Computed values

[r2SCAN meta-GGA] Y₂AgAlO₅ [P6̄m2, No. 187]: bulk modulus = 146 GPa
[r²SCAN+rVV10] Sc₆AsSe₅ [C2/m, No. 12]: bulk modulus = 88 GPa
[r2SCAN meta-GGA] Li₄CdIn₂GeTe₂S₆ [P2, No. 3]: bulk modulus = 39 GPa
[r2SCAN meta-GGA] Co₇NiGe₁₆ [Fm3̄m, No. 225]: bulk modulus = 139 GPa
[r²SCAN+rVV10] BiPO4 [P21/m]: bulk modulus = 73 GPa; vs observed: BiPO4 (monazite-type monoclinic (phase II), P21/c): bulk modulus = 101 GPa (300 K, high-pressure powder XRD)
[DFT (PBEsol)] Os₂BeSi₂ [I4/mmm, No. 139]: bulk modulus = 256 GPa
[r²SCAN+rVV10] SnP₂N₄ [Cmm2, No. 35]: bulk modulus = 83 GPa
[r2SCAN meta-GGA] ErMgAg [P6̄2m, No. 189]: bulk modulus = 65 GPa
[r2SCAN meta-GGA] LiCdAlP₂ [I2₁2₁2₁, No. 24]: bulk modulus = 71 GPa
[r2SCAN meta-GGA] BaLa₂Co₅NiSi₆ [I4̄m2, No. 119]: bulk modulus = 91 GPa
[r2SCAN meta-GGA] Tm2InSi2 [P4/mbm]: bulk modulus = 85 GPa
[r2SCAN meta-GGA] Fe₂Sb [P3̄m1, No. 164]: bulk modulus = 101 GPa
[r2SCAN meta-GGA] Ti₃Co₂Au₃ [P4/mmm, No. 123]: bulk modulus = 151 GPa
[r2SCAN meta-GGA] Lu7SnW11SbO48 [P1]: bulk modulus = 31 GPa
[r2SCAN meta-GGA] RbTa₈B₂Te₈ [Pmn2₁, No. 31]: bulk modulus = 22 GPa
[r2SCAN meta-GGA] HfZr₃Ti₅ [P6̄m2, No. 187]: bulk modulus = 97 GPa
[r2SCAN meta-GGA] Ca₆MgCu₂₂ [Fm3̄m, No. 225]: bulk modulus = 75 GPa
[r2SCAN meta-GGA] NaGaH₃ [P2₁/c, No. 14]: bulk modulus = 18 GPa
[r2SCAN meta-GGA] PdPt₄Au [C2/m, No. 12]: bulk modulus = 223 GPa
[r2SCAN meta-GGA] Sc6Os6Ga17 [Fm-3m]: bulk modulus = 114 GPa
[r²SCAN+rVV10] Pt₉Te₇ [R3m, No. 160]: bulk modulus = 98 GPa
[r2SCAN meta-GGA] NpZrC2 [R-3m]: bulk modulus = 185 GPa
[r2SCAN meta-GGA] Mo₅Al₂₂ [Fdd2, No. 43]: bulk modulus = 133 GPa
[r2SCAN meta-GGA] YAgSn₂ [P4/mmm, No. 123]: bulk modulus = 70 GPa